According to r²SCAN+rVV10, B2 ScAg has a formation energy from the elements of -0.26 eV atom⁻¹. When it is measured, the formation enthalpy is -52.5 kJ/mol.